First-principles data

When undoped Al2O3 (θ, C2/m) is measured, the band gap is 7.4 eV. We ran PBE0@PBE on a neutral O vacancy (site 1 of 3) in theta-Al2O3 (C2/m) (30-atom cell) and found that its calculated largest spacing between adjacent energy levels near the Fermi level is 5.211 eV and its calculated ε(lowest unoccupied) − ε(highest occupied) is 5.211 eV.
We ran GGA-PBEsol on the point defect V<sub>Cs</sub> (q = 0) (8-fold site) in Cs<sub>3</sub>NbO<sub>8</sub> (#121) (48 atoms per supercell) and found that its calculated largest spacing between adjacent energy levels near the Fermi level is 2.773 eV and its calculated ε(lowest unoccupied) − ε(highest occupied) is 0.000 eV.
When GeSi<sub>3</sub> (#12) is calculated with GGA-PBEsol, the calculated largest spacing between adjacent energy levels near the Fermi level is 0.427 eV and the calculated ε(lowest unoccupied) − ε(highest occupied) is 0.427 eV.
Experimentally, unstrained CdS (greenockite, P63mc) has a band gap of 2.4 eV. When CdS (#119) (with -0.5% equibiaxial strain applied parallel to (001)) is calculated with PBE+D3, the calculated largest spacing between adjacent energy levels near the Fermi level is 1.013 eV and the calculated ε(lowest unoccupied) − ε(highest occupied) is 1.013 eV.
When the point defect S<sub>N</sub> (next to 1 Al and 5 Sc) in Sc<sub>3</sub>AlN<sub>4</sub> (#65) (1-in-16 replacement) is calculated with TPSS, the calculated largest spacing between adjacent energy levels near the Fermi level is 0.222 eV and the calculated ε(lowest unoccupied) − ε(highest occupied) is 0.000 eV.
When undoped Mg2SiO4 (forsterite, olivine, Pnma) is measured, the band gap is 8.8 eV (approximate). We ran GGA-PBE on F substituting for O (site 1 of 2) in Mg2SiO4 (P-3m1) (1 in 24) and found that its calculated largest spacing between adjacent energy levels near the Fermi level is 2.883 eV and its calculated ε(lowest unoccupied) − ε(highest occupied) is 0.916 eV.
When undoped Ag3AsS3 (R3c) is measured, the band gap is 2.0 eV (approximate). When the point defect Si<sub>As</sub> in proustite (Ag<sub>3</sub>AsS<sub>3</sub>) (25% Si-doped) is calculated with HSE06@PBE, the calculated largest spacing between adjacent energy levels near the Fermi level is 1.022 eV, the calculated ε(lowest unoccupied) − ε(highest occupied) is 1.022 eV, the cell spin magnetic moment is 1 μ_B and the highest spin magnetic moment among all atomic sites is 0.214 μ_B.
When Li<sub>4</sub>SrSe<sub>2</sub>I<sub>2</sub> (#123) is calculated with HSE06@PBE, the calculated largest spacing between adjacent energy levels near the Fermi level is 3.106 eV and the calculated ε(lowest unoccupied) − ε(highest occupied) is 3.106 eV.
When La substituting for Ba in Ba2LiInO4 (P4/mmm) (25% La) is calculated with r²SCAN, the calculated largest spacing between adjacent energy levels near the Fermi level is 1.946 eV and the calculated ε(lowest unoccupied) − ε(highest occupied) is 0.000 eV.
We ran HSE on Nb substituting for Ti in TiSiO4 (C2) (1 in 6) and found that its calculated largest spacing between adjacent energy levels near the Fermi level is 4.267 eV, its calculated ε(lowest unoccupied) − ε(highest occupied) is 1.326 eV, its cell spin magnetic moment is 1 μ_B and its highest spin magnetic moment among all atomic sites is 0.326 μ_B.
When unstrained MoSe2 (2H, P63/mmc) is measured, the band gap is 1.1 eV (indirect, bulk). When 2H-MoSe<sub>2</sub> (with +3% equibiaxial strain applied parallel to (0001)) is calculated with GFN1-xTB (tight binding), the calculated largest spacing between adjacent energy levels near the Fermi level is 1.118 eV and the calculated ε(lowest unoccupied) − ε(highest occupied) is 1.118 eV.
We ran HSEsol on the point defect Cl<sub>O</sub> (next to 4 Y) in Y<sub>3</sub>ScO<sub>6</sub> (#156) (1-in-18 replacement) and found that its calculated largest spacing between adjacent energy levels near the Fermi level is 4.213 eV, its calculated ε(lowest unoccupied) − ε(highest occupied) is 0.261 eV, its cell spin magnetic moment is 1 μ_B and its highest spin magnetic moment among all atomic sites is 0.145 μ_B.
We ran DFT-LDA on the point defect Nb<sub>Ta</sub> (q = 0) in MgTaNbO<sub>6</sub> (#102) (36 atoms per supercell) (remark: doubtful: the cells may differ in a second way, such as a distortion that only some of them made, so their differences needn't come from the stated change) and found that its calculated largest spacing between adjacent energy levels near the Fermi level is 2.608 eV and its calculated ε(lowest unoccupied) − ε(highest occupied) is 2.608 eV.
When RbKPt<sub>4</sub>Se<sub>6</sub> (#160) is calculated with GGA-PBEsol, the calculated largest spacing between adjacent energy levels near the Fermi level is 0.903 eV and the calculated ε(lowest unoccupied) − ε(highest occupied) is 0.903 eV.
In experiments on undoped AlAs (F-43m), the band gap is 2.16 eV. We ran DFT-LDA on a neutral As vacancy in zinc-blende AlAs (F-43m) (32-atom cell) and found that its calculated largest spacing between adjacent energy levels near the Fermi level is 1.039 eV and its calculated ε(lowest unoccupied) − ε(highest occupied) is 0.000 eV.
When Al<sub>2</sub>AsP (#156) is calculated with DFT-LDA, the calculated largest spacing between adjacent energy levels near the Fermi level is 1.488 eV and the calculated ε(lowest unoccupied) − ε(highest occupied) is 1.488 eV.